The (110) surface of Heusler LuCu2In (Fm-3m) (9.1 Å film) was studied in GGA-PBEsol, where its surface energy σ equals 1.44 J/m².

caesium triiodide (Pnma) was studied in HSE, where its calculated bandgap equals 2.63 eV. When CsI3 (Pnma) is measured, the band gap is 1.79 eV (single crystal).

Within PBE+D3(BJ), an isolated sheet of In6Se5S (Cm) (1 layer) (remark: doubtful) is found to have an E_vac − E_CBM of 4.42 eV.

Within HSEsol, a neutral Bi vacancy in a sheet of BiSbTe3 (20-atom cell) is found to have a calculated largest spacing between adjacent energy levels near the Fermi level of 0.935 eV and a calculated occupied-unoccupied gap of 0.000 eV.